rhombohedral KNbO₃ (space group R3m, No. 160) by PBEsol => atomic volume 13 Å3/atom; vs experiment: KNbO3 (P4mm): volume = 12.98 Å³/atom (diffraction)
MgCdPb2O4 (space group P4mm) by PET-OMat-S (machine-learned potential) => atomic volume 18 Å3/atom
Mn5Si3-type Y₅Si₃, -1% axial strain in the [0001] direction by r2SCAN => atomic volume 25 Å3/atom
Li₂NiMn₃O₈ (space group R3̄m, No. 166), (0001) biaxial strain, ε = +0.5% by PBE (remark: not the ground state) => atomic volume 10 Å3/atom
half-Heusler MnPdSb, ferromagnetic order by PBE => atomic volume 20 Å3/atom; vs experiment: MnPdSb (F-43m): volume = 20.16 Å³/atom (diffraction)
NbWV₂O₈ (space group P2/m, No. 10), +0.75% axial strain in the [100] direction by MACE-MPA-0 (machine-learned potential) (remark: doubtful: it relaxed to a cell whose proportions differ from the given one's by over 8%) => atomic volume 12 Å3/atom
PbFCl-type LaOI by PBE => atomic volume 29 Å3/atom; vs experiment: volume = 26.12 Å³/atom (diffraction)
SnO₂ (space group P3₂21, No. 154) by PBEsol+D3 => atomic volume 15 Å3/atom; vs experiment: SnO2 (P42/mnm): volume = 11.92 Å³/atom (diffraction)
PdNi3GeSi3 (space group Pm), -1% uniaxial strain along [010] by PET-OMat-S (machine-learned potential) => atomic volume 13 Å3/atom
PtTe (space group R3̄m, No. 166), (0001) biaxial strain, ε = +1.5% by rev-vdW-DF2 => atomic volume 23 Å3/atom; vs experiment: unstrained PtTe (R-3m): volume = 22.65 Å³/atom (diffraction)
Mg₃CTe (space group Pm3̄m, No. 221), (001) biaxial strain, ε = -1.2% by PBEsol => atomic volume 17 Å3/atom
As (space group R3̄m, No. 166) by PBE => atomic volume 20 Å3/atom; vs experiment: As (Cmce): volume = 22.13 Å³/atom (diffraction)
Ti₇C₂N₅ (space group C2/m, No. 12), ordered, space group C2/m, 48% unlike pairs by SevenNet-0 (machine-learned potential) => atomic volume 10 Å3/atom
Ag5Cl3Br2 (space group Immm) by PET-OMat-S (machine-learned potential) => atomic volume 23 Å3/atom
WVS4 (space group P-3m1) by PBE+D3(BJ) => atomic volume 17 Å3/atom
zinc-blende GaP (space group F-43m) by r2SCAN => atomic volume 20 Å3/atom; vs experiment: volume = 20.24 Å³/atom (diffraction)
ordered W₀.₅Mo₀.₅Se₀.₂₅Te₁.₇₅ (space group Pm, No. 6), (001) biaxial strain, ε = +1% by PBE+D3(BJ) => atomic volume 24 Å3/atom
In3GaN3As (space group P3m1), -1% biaxial strain in the (11-20) plane by SevenNet-0 (machine-learned potential) (remark: doubtful: it relaxed to a cell whose proportions differ from the given one's by over 8%) => atomic volume 17 Å3/atom
cinnabar HgTe (space group P3₁21, No. 152) by r2SCAN+rVV10 => atomic volume 31 Å3/atom; vs experiment: HgTe (F-43m): volume = 33.50 Å³/atom (diffraction)
Sr₂CaMoO₆ (space group Fm3̄m, No. 225), at 1.5 GPa by PBE => atomic volume 14 Å3/atom; vs experiment: Sr2CaMoO6 (P21/c) at ambient pressure: volume = 13.79 Å³/atom (diffraction)
ordered Zn₀.₂₅Cd₀.₇₅O (space group P4̄3m, No. 215) by PBE => atomic volume 16 Å3/atom
FeCo₉ (space group Amm2, No. 38), at 6 GPa by EAM (force field) => atomic volume 11 Å3/atom
ordered NiGe₀.₂₅Si₀.₇₅ (space group Pm, No. 6), (001) biaxial strain, ε = +2.4% by PBEsol => atomic volume 12 Å3/atom
Cu3AsSe3S (space group R3m) by PBEsol => atomic volume 19 Å3/atom
RbNaO (space group P4/nmm, No. 129), at 1.5 GPa by PBEsol => atomic volume 21 Å3/atom
SnGe7Se8 (space group Cm) by LDA => atomic volume 22 Å3/atom
half-Heusler LaPtBi by LAK => atomic volume 29 Å3/atom
calcite-type VBO₃ (space group R3̄c, No. 167), spin polarization neglected by vdW-DF-C09 => atomic volume 9 Å3/atom; vs experiment: VBO3 (R-3c): volume = 8.64 Å³/atom (diffraction)
ordered HgS₀.₅Te₀.₅ (space group P4̄m2, No. 115), +1.5% axial strain in the [001] direction by r2SCAN+rVV10 => atomic volume 30 Å3/atom
Li₈GeO₆ (space group P6₃cm, No. 185), -1% axial strain in the [11̄00] direction by PET-OMat-S (machine-learned potential) => atomic volume 10 Å3/atom; vs experiment: unstrained Li8GeO6 (P63cm): volume = 9.37 Å³/atom (diffraction)
NaCl-type SnS by PBEsol => atomic volume 24 Å3/atom; vs experiment: volume = 24.39 Å³/atom (diffraction)
FeB-type TiSi by r2SCAN => atomic volume 15 Å3/atom